Simulation summary

Task: estimate the r2SCAN+rVV10 result for Si4Ti2WZr [Pmm2, orthorhombic].
Answer: mean density of states in a window of roughly ±0.2 eV centred on E_F 0.494 states/eV per atom

Q: What does TPSS give for ordered Si0.5Sn0.5 [P63mc, hexagonal]?
A: The volume is 28 A^3/atom.

Q: What does PBE give for GaSb2Y [P3m1, trigonal] (remark: without LO-TO splitting)?
A: The highest Γ-point phonon frequency is 185 cm⁻¹.

Task: estimate the rev-vdW-DF2 result for O5SnW [Pmma, orthorhombic] ((001) in-plane biaxial strain of -2.4%, no out-of-plane cell relaxation).
Answer: mean density of states in a window of roughly ±0.4 eV centred on E_F 0.158 states/eV per atom and ⟨σ_∥⟩ (tension positive) -8.518 GPa

Task: estimate the PBE result for LuO3Y [P3m1, trigonal] ((0001) plane strained biaxially by +3.6%) (remark: without LO-TO splitting).
Answer: highest Γ-point phonon frequency 492 cm⁻¹

Q: What does SevenNet-0 (machine-learned potential) give for Co4Fe3 [R-3m, rhombohedral] (remark: without LO-TO splitting)?
A: The highest Γ-point phonon frequency is 294 cm⁻¹.

Q: What does LDA give for NiO6Zn5 [P3m1, trigonal]?
A: The mean density of states in a window of roughly ±0.4 eV centred on E_F is 0.198 states/eV per atom, the spin polarisation in the vicinity of the Fermi level is -72.80 % and the largest single-site spin moment (m_max) is 1.528 μB.

Task: estimate the PBE result for ZrTi3O8 [Cm] (+0.8% biaxial strain in the (100) plane) (remark: doubtful).
Answer: electron effective mass 2.34 m0

Task: estimate the PBE result for SrCaSn2O6 [Pmma] (Pmma order with 67% unlike pairs) (remark: doubtful: it includes the strain energy of another functional's geometry).
Answer: relative energy E_rel (reference: Imm2 ordering) 4.300 meV/atom

Q: What does optB86b-vdW give for InS [P63/mmc] (started as NiAs type)?
A: The volume is 23 A^3/atom.
Measurements on InS (Pnnm) find a volume of 23.29 Å³/atom (diffraction).

Q: What does PBEsol give for ordered Sn0.5Si0.5O2 [I41md, tetragonal]?
A: The softest optical mode frequency at q = 0 (negative if unstable) is 78.67 cm⁻¹.

Q: What does EAM (force field) give for Cu8NiPt3 [Pmmm, orthorhombic] (uniaxial strain ε = +0.75% along [100])?
A: The ΔE vs. the undeformed cell is 0.156 meV/atom and the uniaxial stress σ (positive in tension) is 0.566 GPa.